Calculations on Ga2Al2P3As in Amm2 (-1.2% uniaxial strain along [010]) with CHGNet 0.3.0 (machine-learned potential) yield a volume of 21.3 Å³/atom.
Calculations on CaMoS2Cl in I-4m2, no. 119 (under uniaxial strain of -3% in the [100] direction) with PET-OMAD-S (machine-learned potential) yield a volume of 23.1 Å³/atom.
Calculations on Mg6SSe5 in R3, no. 146 with DFT (PBEsol) yield a static dielectric constant of 7.3.
Calculations on WNiSi in Amm2, no. 38 with DFT (PBEsol) yield a longest distance from Ni to its first shell of neighbours of 2.765 Å.
With DFT (PBE), we obtain for AgBiF4 in Cmmm, no. 65 a mean electron effective mass of 0.86 m_e.
With r2SCAN meta-GGA, we obtain for zinc blende SiGe (remark: doubtful: it includes the strain energy of another functional's geometry) an energy relative to the Pm structure of 7.00 meV/atom.
With r2SCAN meta-GGA, we obtain for Nb5MoC3B3 in P3m1 (at 5 GPa) a lattice constant a of 3.244 Å, a lattice constant c of 14.96 Å, a density of 7.659 g/cm³, a mean distance to the nearest neighbour of 2.195 Å, a shortest distance from B to its first shell of neighbours of 2.053 Å and a longest distance from B to its first shell of neighbours of 2.635 Å.
With PBE+D3(BJ), we obtain for Hf5S6Se2Te2 in Cm, no. 8 (under uniaxial strain of -1% in the [100] direction) (remark: doubtful) a density of states within about 0.4 eV of the Fermi level of 0.128 states/eV per atom.
Calculations on Na3FeO3 in P21/c, no. 14 with PBE+U yield a volume of 14.1 Å³/atom. In the lab, it shows a volume of 13.73 Å³/atom (diffraction).
Calculations on GaNi2Cu in Fm-3m, no. 225 with PET-OMat-S (machine-learned potential) yield a volume of 11.7 Å³/atom.
With revTPSS, we obtain for NiFe in R-3m, no. 166 a net magnetic moment of 1.61 μB/atom. In experiments on Fe0.5Ni0.5 (alloy, Fm-3m), the saturation moment per atom is 1.56 μB (single crystal, 300 K, disordered, volume magnetization).
Calculations on Cd3InScO6 in R3m, no. 160 with r2SCAN meta-GGA yield a mean electron effective mass of 0.21 m_e.
With DFT (PBEsol), we obtain for Se3MoO12 in P4mm, no. 99 a volume of 14.2 Å³/atom.
With bond-order (force field), we obtain for Cd2SeTe in P3m1, no. 156 (+2.4% biaxial strain parallel to (0001), zero out-of-plane strain) an energy relative to the unstrained cell of 11.14 meV/atom and a mean in-plane stress, positive in tension of 2.275 GPa.
With SevenNet-0 (machine-learned potential), we obtain for Mg6N2PSb in P4/mmm, no. 123 (under uniaxial strain of -3.6% in the [110] direction) an energy relative to the unstrained cell of 6.245 meV/atom and a uniaxial stress, positive in tension of -3.638 GPa.
Calculations on Ag5NiSn2 in Pmm2, no. 25 (under an applied pressure of 12 GPa) with r2SCAN meta-GGA yield a volume of 16.1 Å³/atom.
Calculations on ZrSn3O8 in P2, no. 3 with DFT (PBEsol) yield a mean electron effective mass of 0.30 m_e.
With PET-OMat-S (machine-learned potential), we obtain for iron monosilicide in C2/m, no. 12 a volume of 12.1 Å³/atom.
With r2SCAN meta-GGA, we obtain for AlB3N3P in P3m1, no. 156 (under an applied pressure of 1 GPa) a density of states within about 0.2 eV of the Fermi level of 0.085 states/eV per atom.
With DFT (PBEsol), we obtain for ZrCdH3 in Cmcm, no. 63 a formation energy of -0.18 eV/atom.
Calculations on Mo4S7Se in P3m1, no. 156 (-4.5% biaxial strain parallel to (0001), zero out-of-plane strain) with GFN1-xTB (tight binding) (remark: doubtful: it relaxed to a cell whose proportions differ from the given one's by over 8%) yield a calculated smallest direct gap of 1.346 eV.
Calculations on Fe5Mn3Pt2 in R-3m, no. 166 with DFT (PBEsol) yield a density of states within about 0.2 eV of the Fermi level of 1.542 states/eV per atom, a spin polarisation near the Fermi level of 3.12 % and a largest spin moment on one atom of 2.736 μB.
Calculations on MgLu2S4 in I-42d with PBE+D3 (remark: doubtful: it includes the strain energy of another functional's geometry) yield an energy relative to the I41/amd structure of 57.29 meV/atom.
Calculations on Nb3W3Co6Ni in Cm, no. 8 with AM05 (remark: doubtful: it includes the strain energy of another functional's geometry) yield a formation energy of -0.18 eV/atom.
Calculations on PdNi3GeSi3 in Pm, no. 6 ((100) biaxial strain, ε = +2%) with r2SCAN meta-GGA yield a longest distance from Ge to its first shell of neighbours of 2.734 Å and a strain normal to the (100) plane of -1.625 %.
With SevenNet-l3i5 (machine-learned potential), we obtain for Ta4MoC5 in R-3m, no. 166 a volume of 11.1 Å³/atom.
Calculations on calcium metatantalate in P42/mnm, no. 136 ((100) biaxial strain, ε = +1.6%) with PBE0@PBE (remark: doubtful: the k-points may have missed a band edge, or a crossing of bands) yield a calculated band gap of 5.03 eV. In experiments on unstrained CaTa2O6 (phase not stated), the band gap is 4.0 eV.
With r2SCAN meta-GGA, we obtain for cubic lithium bismuthide a calculated band gap of 0.78 eV. Measurements on it find a band gap of 0.7 eV (thermal gap).
Calculations on molybdenum tetraboride in Immm, no. 71 ((001) biaxial strain, ε = -1%) with PET-MAD-S 1.6 (machine-learned potential) yield an energy relative to the unstrained cell of 3.397 meV/atom and a mean in-plane stress, positive in tension of -6.606 GPa.
With MACE-MPA-0 (machine-learned potential), we obtain for CdZnSSe in P3m1, no. 156 a volume of 25.0 Å³/atom.
Calculations on TiWAl6 in P4/mmm, no. 123 with PET-OMAD-S (machine-learned potential) yield an elastic constant C44 of 91.04 GPa.
Calculations on TiSiO4 in Cmmm with DFT (PBEsol) yield a bulk modulus of 257 GPa.